Simulation summary

According to r2SCAN, La1 Ni4 Sn2 (I4/mcm) has a theoretical band gap of 0.00 eV. At the DD-r²SCANH with spin-orbit coupling level, As1 Br1 Sn1 (P-3m1) shows a theoretical band gap of 1.61 eV. According to HSE06, Fr1 O10 Pb2 Ta3 (Amm2) has a theoretical band gap of 3.59 eV. According to HSE06, O12 W1 Y6 (R-3) has a theoretical band gap of 4.56 eV. At the r2SCAN level, C5 Er1 Nb4 (I4/m) (remark: 4f levels left out) shows a theoretical band gap of 0.00 eV. According to HSE06, Ca1 In2 Te4 (I422) has a theoretical band gap of 1.37 eV. At the r²SCAN+rVV10 level, BaCu2P2 (I4/mmm) shows a theoretical band gap of 0.00 eV. According to r²SCAN+rVV10, I1 Sb1 Se1 (C2/m) has a theoretical band gap of 1.33 eV. When I1 Sb1 Se1 (SbSI type, Pnma) is measured, the band gap is 1.61 eV. According to PBE0, B3AsP2 (R3m) has a theoretical band gap of 2.41 eV. According to r²SCAN+rVV10, Ga2 K2 O7 Sb2 (P-3m1) has a theoretical band gap of 3.59 eV. According to HSE06, H2 O2 Zn1 (P-3m1) has a theoretical band gap of 4.38 eV. At the r²SCAN+rVV10 level, Bi8 I2 Ni8 S1 (Pmmn) shows a theoretical band gap of 0.00 eV. At the DD-r²SCANH level, Li1 Na1 O3 Si1 (Cc) shows a theoretical band gap of 8.89 eV. According to r²SCAN+rVV10, Cs2 I6 Pb1 (Fm-3m) has a theoretical band gap of 0.00 eV. According to r²SCAN+rVV10, Ca1 Cl2 (Pca21) has a theoretical band gap of 6.06 eV. When Ca1 Cl2 (Pnnm) is measured, the band gap is 10.5 eV (single crystal, XPS and quantum yield). At the HSE06 level, Ge1 S1 (C2/m) shows a theoretical band gap of 1.47 eV. Experimentally, Ge1 S1 (Pnma) has a band gap of 1.59 eV (single crystal, room-temperature absorption). At the r2SCAN level, O9 Sn1 W3 (P6/mmm) shows a theoretical band gap of 0.00 eV. At the r2SCAN level, TlZrS2 (P63/mmc) shows a theoretical band gap of 0.00 eV. At the HSE06+D3 level, Br2 Hf1 Ni1 S2 (R-3m) shows a theoretical band gap of 2.07 eV. According to r²SCAN+rVV10, ordered PdTe1.5Se1.5 (R-3m) has a theoretical band gap of 0.00 eV. According to r2SCAN, Cd1 Li1 O4 V1 (Pc) has a theoretical band gap of 3.63 eV. According to HSE06, Ag1 Bi1 P2 S6 (C2) has a theoretical band gap of 2.66 eV. As measured, Ag1 Bi1 P2 S6 (P-1) has a band gap of 1.7 eV (powder, 295 K, diffuse reflectance). According to r²SCAN+rVV10, K1 P1 Sn1 (P3m1) has a theoretical band gap of 1.21 eV. At the HSE06 level, Br3 Li2 Na1 (Cc) shows a theoretical band gap of 5.52 eV.